Benchmark for Fe7(HPO4)4(PO4)2 (P-1)

### Volume
| source | value | notes |
|---|---|---|
| r2SCAN+U | 10.67 Å³/atom | calculated |
| expt. | 10.49 Å³/atom | 293 K, diffraction |